Q: What does PET-OMat-S (machine-learned potential) give for CoNiPd2 (Pmm2, No. 25)?
A: The formation energy per atom is 0.03 eV atom⁻¹.

Task: estimate the r2SCAN result for SrHfO3 (Pm-3m) (on the lattice of SrRuO3).
Answer: computed lowest direct bandgap 4.677 eV
Measurements on SrHfO3 (Pnma) find a band gap of 6.1 eV (film, spectroscopic ellipsometry).